Computed values

Task: estimate the r²SCAN+rVV10 result for PdTeSe in P-3m1.
Answer: average volume per atom 21.9 Å^3/atom

Task: estimate the DFT (r2SCAN) result for barium bismuth tantalate in I4/mmm.
Answer: average volume per atom 13.7 Å^3/atom
In the lab, BaBi2Ta2O9 (I4/mmm) shows a volume of 14.09 Å³/atom (diffraction).

Task: estimate the DFT (r2SCAN) result for Zn4BAsO4 in I-4.
Answer: average volume per atom 11.8 Å^3/atom

Q: What does DFT (r2SCAN) give for SrZn2Si2 in I4/mmm?
A: The average volume per atom is 19.0 Å^3/atom.

Task: estimate the DFT (r2SCAN) result for Mg2Rh4TlPb in P4/mmm.
Answer: average volume per atom 16.2 Å^3/atom

Task: estimate the DFT (r2SCAN) result for CuIn3P2S2 in P-4m2.
Answer: average volume per atom 23.5 Å^3/atom

Task: estimate the DFT (r2SCAN) result for CaMgNi2N2 in P-4m2.
Answer: average volume per atom 13.2 Å^3/atom

Q: What does r²SCAN+rVV10 give for Cu2SiTe2S in Cc?
A: The average volume per atom is 22.6 Å^3/atom.

Task: estimate the DFT (r2SCAN) result for LaAu2Al2 in P4/nmm.
Answer: average volume per atom 20.8 Å^3/atom

Q: What does r²SCAN+rVV10 give for rubidium germanium bromide in R3m?
A: The average volume per atom is 33.7 Å^3/atom.
When RbGeBr3 (Pna21) is measured, the volume is 34.80 Å³/atom (diffraction).

Task: estimate the r²SCAN+rVV10 result for silver selenide in P63/mmc.
Answer: average volume per atom 21.9 Å^3/atom
Measurements on Ag2Se (P212121) find a volume of 19.80 Å³/atom (diffraction).

Task: estimate the r²SCAN+D4 result for SbS3F5 in P1.
Answer: average volume per atom 18.7 Å^3/atom

Task: estimate the DFT (r2SCAN) result for InTiTaN4 in Ima2.
Answer: average volume per atom 12.3 Å^3/atom

Q: What does DFT (r2SCAN) give for ScNbB4 in Pmmm?
A: The average volume per atom is 9.5 Å^3/atom.

Task: estimate the DFT-PBEsol result for YCu2Be2Al in Cmmm.
Answer: average volume per atom 13.7 Å^3/atom

Task: estimate the DFT (r2SCAN) result for Ca5MgTi6O18 in P3.
Answer: average volume per atom 11.8 Å^3/atom

Task: estimate the DFT (r2SCAN) result for ferroelectric perovskite cadmium titanate in Pna21.
Answer: average volume per atom 11.0 Å^3/atom
When it is measured, the volume is 11.03 Å³/atom (diffraction).

Q: What does DFT (r2SCAN) give for Pt4CuAl7 in P-43m?
A: The average volume per atom is 16.9 Å^3/atom.

Task: estimate the DFT (r2SCAN) result for TcSiP in Cm.
Answer: average volume per atom 14.1 Å^3/atom

Task: estimate the r²SCAN+rVV10 result for NaBa4TlN2 in R-3m.
Answer: average volume per atom 33.4 Å^3/atom

Task: estimate the DFT (r2SCAN) result for ordered W0.2Mo0.8Te0.8Se1.2 in Cm.
Answer: average volume per atom 24.0 Å^3/atom

Task: estimate the DFT (r2SCAN) result for NaCd2 in P6/mmm.
Answer: average volume per atom 23.7 Å^3/atom

Q: What does DFT-PBE give for Sr2Mg3Ag in R-3m?
A: The average volume per atom is 29.3 Å^3/atom.

Q: What does DFT (r2SCAN) give for Hf6NiSi2 in P-62m?
A: The average volume per atom is 18.5 Å^3/atom.